First-principles data

## CaSrSb4 (P-1), (001) plane strained biaxially by -0.5%
PET-OMat-S (machine-learned potential) results
lowest q = 0 optical phonon frequency ν_opt (minus sign if imaginary): 34.38 1/cm

## Rh2AlSi2 (P-3m1)
DFT-HSE06 results
remark: without LO-TO splitting
highest-frequency Γ mode without LO–TO splitting: 386 1/cm

## Al5AsSb4 (R3m), (0001) plane strained biaxially by -1.6%
HSE03 results
calculated E_gap: 0.99 eV

## Mg5ZnTe3Se3 (R3)
OFR2 results
mh* (harmonic average over directions): 0.454 m_0

## B4NPAs2 (P-4m2)
DFT-r2SCAN results
mean atomic volume: 11.1 Å3/atom

## SnGe2C2 (Imm2)
DFT-r2SCAN results
mean atomic volume: 16.2 Å3/atom

## CuCdGaS3 (Cm), -1.5% biaxial strain in the (001) plane
DFT-HSE06 results
calculated minimum direct band gap: 1.458 eV
strain energy Es: 2.867 meV atom⁻¹
mean in-plane stress σ∥ (positive = tensile): -1.478 GPa

## Ba2TaNO3 (Cmcm)
DD-r2SCANH results
calculated E_gap: 2.54 eV

## Zn4CdSe2Te3 (R3m)
rMS-RPBEl results
E_f: -0.48 eV/atom

## LiY4LaS8 (I-4)
MACE-MPA-0 (machine-learned potential) results
remark: doubtful: the cell and its end members may not have kept one structure
mixing enthalpy with respect to I-4 La5LiS8 and I-4 Y5LiS8: 10.02 meV atom⁻¹

## A15 V3Ge, +1.2% uniaxial deformation along [110]
r2SCAN+rVV10 results
mean atomic volume: 13.2 Å3/atom
measured: unstrained V3Ge (Pm-3n): volume = 13.61 Å³/atom (diffraction)

## CuAu-ordered AlGaN2, strained +1.12% in shear between [100] and [001]
MACE-MPA-0 (machine-learned potential) results
strain energy Es: 0.683 meV atom⁻¹
tangential stress: 1.755 GPa

## LiKS (P-6m2)
SevenNet-0 (machine-learned potential) results
E_f: -1.18 eV/atom

## Zr8CN (Fm-3m)
DFT-PBEsol results
remark: without LO-TO splitting
highest-frequency Γ mode without LO–TO splitting: 534 1/cm

## MoNaCsCl6 (P312), (0001) plane strained biaxially by +2.4%
AM05 results
magnetic moment: 0.22 μ_B/atom

## Na2KP (Fm-3m)
DFT-HSE06 results
calculated minimum direct band gap: 1.714 eV
mh* (harmonic average over directions): 0.380 m_0
GH: 15.59 GPa
polycrystalline Young's modulus (Hill): 39.13 GPa
elastic constant C11: 44.96 GPa
elastic constant C12: 17.41 GPa

## bismuth oxyselenide (I4/mmm), (110) plane strained biaxially by -1.5%
DFT-r2SCAN results
calculated minimum direct band gap: 1.741 eV

## AlAgSiSe4 (I-4), ε = +2% along [001], all other strain components zero
MS-B86bl results
strain energy Es: 1.448 meV atom⁻¹
uniaxial stress (tension positive): 0.976 GPa

## Ti2W2Ta (I4/mmm)
r2SCAN+SOC results
electronic density of states near the Fermi level (within about 0.2 eV): 1.269 states/eV per atom

## PbBrI (R-3m)
PET-OMAD-S+D3(BJ) (machine-learned potential) results
mean atomic volume: 35.1 Å3/atom

## Al6Mn3V2Nb (Imm2)
SCAN+rVV10 results
E_f: -0.22 eV/atom

## A7 antimony, strained +1.12% in shear between [1-100] and [0001]
DFT-HSE06 results
calculated E_gap: 0.00 eV
measured: unstrained Sb (amorphous): band gap = 0.1 eV

## AgNaF2 (R-3m)
AFQMC results
E_coh per atom: 3.438 eV/atom

## Ge2STeSe2 (Cm)
RPA@r2SCAN results
remark: doubtful: it includes the strain energy of another functional's geometry
mixing enthalpy with respect to Cm Ge2SSe3 and Cm Ge2STe3: 4.200 meV atom⁻¹

## CaPdRhGe2 (I-4m2)
DFT-PBEsol results
calculated E_gap: 0.00 eV

## AgCd2BO4 (I-42m)
PET-OMat-S (machine-learned potential) results
K0: 117 GPa

## GeHfO4 (Cmmm)
DFT-PBEsol results
remark: without LO-TO splitting
highest-frequency Γ mode without LO–TO splitting: 797 1/cm

## AgSbAsF12 (P1)
BEEF-vdW results
electronic density of states near the Fermi level (within about 0.4 eV): 0.249 states/eV per atom

## Cd3Hg2MgS3Te3 (P31m)
DFT (LDA) results
transverse acoustic velocity vT in polycrystalline form: 1.536 km s⁻¹
Debye temperature from elastic constants: 169.7 K

## AgRu2 (R32)
DFT-r2SCAN results
product of resistivity and electron mean free path along the c direction: 12.54 10⁻¹⁶ Ω m²

## In4AlN5 (R3m), -1.5% uniaxial strain along [1-100]
DFT-PBEsol results
mean atomic volume: 14.4 Å3/atom

## CuCoHf2Ge2 (P3m1)
HISS+SOC results
calculated E_gap: 0.00 eV